Calculations on Ru2TiSi in Fm-3m with RPBE yield an a-axis lattice constant of 6.029 Å. In the lab, it shows a = 5.96 Å (L2_1, powder, XRD Rietveld refinement). With RPBE, we obtain for β-CdP2 in P43212 a formation enthalpy of -0.16 eV atom⁻¹. Calculations on Eu3S4 in I-43d with rVV10 yield an atomic volume of 22.8 A^3/atom. When it is measured, the volume is 20.52 Å³/atom (diffraction). Calculations on pyrochlore AgSbO₃ with vdW-DF-cx yield a formation enthalpy of -1.01 eV atom⁻¹.